First-principles data

## ordered W0.5Mo0.5N (space group P3m1, trigonal), under biaxial strain of -1% in the (10-10) plane
DFT (PBE) results
mean atomic volume: 11.8 Å³/atom

## CoSBr (space group Pmmn, orthorhombic), same cell size and shape as RhSBr
DFT (PBE) results
total DOS at the Fermi energy: 0.324 states/eV per atom

## lonsdaleite (carbon), under biaxial strain of -1% in the (0001) plane
SCC-DFTB (tight binding) results
calculated E_g: 6.86 eV
lab value: unstrained C (diamond, Fd-3m): band gap = 5.5 eV

## manganese(II) telluride (MnTe) (space group P63/mmc, hexagonal), uniaxial [11-20] strain of -2%
DFT (PBEsol) results
remark: not the ground state
density: 7.340 g/cm^3
average lateral strain: 0.537 %
lab value: unstrained MnTe (hexagonal, P63/mmc): density = 6 g/cm³ (298 K)

## W2Ta (space group Fmmm, orthorhombic), under biaxial strain of -2.4% in the (001) plane
DFT (PBE) results
a: 3.139 Å
b lattice parameter: 4.464 Å
length of lattice vector c: 13.95 Å
density: 18.65 g/cm^3
⟨d_NN⟩: 2.728 Å
minimum first-shell coordination distance d_min of W: 2.728 Å

## ordered KTa0.5Nb0.5O3 (space group Fm-3m, cubic)
DFT-LDA results
calculated E_g: 1.73 eV
lab value: KTa0.5Nb0.5O3 (alloy): band gap = 3.6 eV

## AlPtCoTi (space group Pmmm, orthorhombic)
DFT (PBE) results
heat of formation: -0.68 eV per atom

## pyrite-type palladium diarsenide
DFT (PBE) results
bulk modulus B: 111 GPa

## Ga2AlAsSb2 (space group Imm2), -1% biaxial strain in the (001) plane
DFT (PBE) results
mean atomic volume: 27.5 Å³/atom

## MoTi (space group Cmmm, orthorhombic)
PET-OMAD-S (machine-learned potential) results
Hill-averaged shear modulus G_H: 41.55 GPa
E_Hill: 115.2 GPa
isotropic Poisson ratio (VRH): 0.387
longitudinal sound speed in the polycrystalline material: 5.380 km s⁻¹
transverse wave speed c_T in a polycrystalline solid: 2.312 km s⁻¹
θ_D from the mean sound velocity: 312.9 K

## Sb2S3 (space group C2/m), +1.5% biaxial strain in the (001) plane
PBE+D3(BJ) results
a: 14.25 Å
b lattice parameter: 3.856 Å
length of lattice vector c: 8.853 Å
density: 4.662 g/cm^3
⟨d_NN⟩: 2.516 Å
minimum first-shell coordination distance d_min of Sb: 2.488 Å
lab value: unstrained Sb2S3 (Pnma): density = 4.64 g/cm³ (288 to 298 K)

## ZnCdCaO3 (space group P3m1, trigonal)
DFT (PBEsol) results
a: 3.513 Å
length of lattice vector c: 16.86 Å
density: 4.900 g/cm^3
⟨d_NN⟩: 2.081 Å
minimum first-shell coordination distance d_min of Ca: 2.160 Å
distance from calcium to the furthest atom in its first coordination sphere: 2.256 Å

## ordered Ge1.5Si1.5N4 (space group P-6, hexagonal), under biaxial strain of -1% in the (0001) plane
HSE06@PBE results
calculated E_g: 4.89 eV

## CoFeMn (space group I4mm, tetragonal), [100], [001] shear strain component = +3.38%
DFT (PBE) results
remark: doubtful
⟨d_NN⟩: 2.449 Å
minimum first-shell coordination distance d_min of Fe: 2.464 Å
distance from iron to the furthest atom in its first coordination sphere: 2.546 Å

## ZnCdCaSe3 (space group P3m1, trigonal)
AM05 results
hole conductivity effective mass (directional harmonic mean): 0.496 m0

## Zn3HgCd2S6 (space group P3m1, trigonal)
HSE06@PBE results
calculated E_g: 1.78 eV

## wurtzite beryllium sulphide, under an applied pressure of 5 GPa
DFT (PBEsol) results
mean atomic volume: 13.5 Å³/atom

## niobium(IV) telluride (NbTe2), two-dimensional crystal
SevenNet-l3i5 (machine-learned potential) results
heat of formation: -0.46 eV per atom

## hexagonal Mg2Ni (space group P6222)
TPSS results
DOS near E_F (about ±0.4 eV): 0.489 states/eV per atom

## PtVTe4 (space group P2/m, monoclinic), uniaxial [001] strain of -1.5%
DFT-LDA results
DOS near E_F (about ±0.2 eV): 0.672 states/eV per atom
spin polarisation near the Fermi level: 54.53 %
largest local spin magnetic moment μ_spin: 1.626 Bohr magnetons

## NbSe2 (space group I41/amd)
DFT (PBEsol) results
heat of formation: -0.65 eV per atom

## Sn2Ni3Ag3 (space group P-6m2, hexagonal)
MACE-MPA-0 (machine-learned potential) results
remark: without LO-TO splitting
top zone-centre optical mode: 185 cm^-1

## InGaAl2S6 (space group P-3m1)
DFT (PBEsol) results
heat of formation: -0.72 eV per atom

## α-calcium difluoride, under biaxial strain of -1% in the (111) plane
r2SCAN meta-GGA results
hole conductivity effective mass (directional harmonic mean): 1.968 m0
elastic strain energy: 1.175 meV/atom
⟨σ_∥⟩ (tension positive): -1.425 GPa